DFT results

calcite-type FeBO3 (R-3c, no. 167) | r2SCAN+U | fraction of the positive contribution to thermal expansion canceled by modes with negative Grüneisen parameters at room temperature (r2SCAN+U) 0.00 % | mean linear CTE at room temperature (r2SCAN+U, full QHA) 6.5 ×10⁻⁶ K⁻¹ | largest principal coefficient of thermal expansion α_max at room temperature from r2SCAN+U 12.5 ×10⁻⁶ K⁻¹ | minimum directional thermal expansion coefficient at room temperature (r2SCAN+U) 3.2 ×10⁻⁶ K⁻¹ | thermal expansion coefficient along the axis of lowest expansion at room temperature (r2SCAN+U) 3.2 ×10⁻⁶ K⁻¹ [measured: linear thermal expansion coefficient 8 10⁻⁶/K (powder, 295 to 903 K, high-temperature X-ray diffraction)]
monoclinic Zn3Ta2O8 (C2/c, no. 15) | G₀W₀@r2SCAN | calculated direct–fundamental quasiparticle gap difference (G₀W₀, electron–hole interaction neglected) 0.05 eV
tetragonal Cd2GeSiP4 (I-4, no. 82) | r²SCAN | lattice thermal conductivity along the a axis at room temperature from the Boltzmann transport equation with r2SCAN 13.29 W/m·K | r2SCAN lattice thermal conductivity κL in the b direction at room temperature from the phonon Boltzmann equation 13.29 W/m·K | c-axis κ_lat at room temperature from first-principles Boltzmann transport (r²SCAN) 12.39 W/m·K | κ-weighted median phonon MFP (r2SCAN, BTE, 300 K) 494.3 nm | isotopically pure average lattice thermal conductivity at room temperature (r2SCAN, BTE) 13.30 W/m·K | proportion of heat-carrying phonon scattering due to four-phonon interactions in an r2SCAN BTE calculation at room temperature 9.7 %
orthorhombic Y4NiAu3 (Pmm2, no. 25) | r²SCAN | formation enthalpy -0.80 eV atom⁻¹
orthorhombic Nb5Bi (Cmmm, no. 65) | r²SCAN | formation enthalpy 0.02 eV atom⁻¹
tetragonal Ra4Hf3TiO12 (P4/mmm, no. 123), carriers: holes | HSE06 without spin-orbit coupling, at 300 K | HSE06 hole DOS effective mass without spin-orbit coupling 8.58 m_e
kesterite Ag2ZnGeS4 | r2SCAN+rVV10 | cell volume per atom 21.1 Å^3/atom
HfTi2N3 (Immm) | r²SCAN | Allen-Dynes logarithmic average frequency ωln calculated with the r2SCAN functional 26.6 meV | intrinsic London penetration depth 38 nm | clean-limit coherence length (r2SCAN) 46 nm | superconducting gap variation over the Fermi surface (r2SCAN) 45 % | λep⟨(ħω)²⟩ with the r²SCAN functional 1054 meV²
In2Se3 (Cc), (110) surface | r2SCAN+rVV10 (remark: may be polar) | surface energy γ 0.55 J/m2
rhombohedral Mg2GaSbO6 (R3, no. 146) | r2SCAN, for one domain at 0 K | absolute value of the piezoelectric charge constant d33 along the c axis 1.8 pC/N
orthorhombic Hf4GaN2 (001) (Cmcm, no. 63) | r²SCAN | surface energy γ 2.13 J/m2
Hf2ZrPb (Cmcm), (001) surface | r²SCAN | surface energy γ 1.51 J/m2